Computed values

With Stillinger-Weber (force field), we obtain for HgZnS2 (Cm) a volume of 22.4 Å³ per atom.
With PET-OMat-S+D3(BJ) (machine-learned potential), we obtain for ordered MoS₀.₅Se₁.₅ (P3m1) a volume of 19.1 Å³ per atom.
With PBE+U, we obtain for GeSnO₃ (Amm2) a volume of 14.3 Å³ per atom.
With PET-OMat-S (machine-learned potential), we obtain for In2GaP3 (P3m1) (+0.5% biaxial strain in the (0001) plane) a volume of 24.8 Å³ per atom.
Calculations on MgY6Ag (P-6m2) with GGA-PBE yield a volume of 28.9 Å³ per atom.
With rVV10, we obtain for ordered GeS₀.₅Se₀.₅ (Pmn2₁) (pressure: 3 GPa) a volume of 21.7 Å³ per atom.
Calculations on cubic lead hafnate (pressure: 3 GPa) with GGA-PBEsol yield a volume of 13.6 Å³ per atom. As measured, PbHfO3 (Pbam) at ambient pressure has a volume of 13.97 Å³/atom (diffraction).
Calculations on zirconium silicate (ZrSiO₄) (P2) with SevenNet-l3i5 (machine-learned potential) yield a volume of 19.3 Å³ per atom. Experiment gives ZrSiO4 (I41/amd) a volume of 10.97 Å³/atom (diffraction).
Calculations on ordered NbW₀.₅Mo₀.₅Se₄ (Imm2) with LDA yield a volume of 20.5 Å³ per atom.
Calculations on antifluorite sodium selenide (+2% strain applied along the [001] axis) with MS2 yield a volume of 26.0 Å³ per atom. When unstrained Na2Se (Fm-3m) is measured, the volume is 26.31 Å³/atom (diffraction).
With LDA, we obtain for the cadmium indium tin oxide CdIn₂SnO₆ (P6̄m2) a volume of 13.4 Å³ per atom.
Calculations on 2H-gold with SCAN yield a volume of 17.1 Å³ per atom. As measured, Au (P63/mmc) has a volume of 17.77 Å³/atom (diffraction).
With SevenNet-l3i5 (machine-learned potential), we obtain for the barium titanium tantalum oxide Ba₂TiTaO₆ (P4/mmm) a volume of 13.7 Å³ per atom.
Calculations on RuNi (P4/mmm) (-1.5% uniaxial strain along [100]) with PET-OMat-S (machine-learned potential) yield a volume of 12.3 Å³ per atom.
Calculations on the copper gallium tungsten oxide CuGaW₂O₈ (C2/c) with PET-OMat-S (machine-learned potential) yield a volume of 11.3 Å³ per atom.
Calculations on Lu2ScAlO6 (I4/m) with CHGNet 0.3.0 (machine-learned potential) yield a volume of 11.1 Å³ per atom.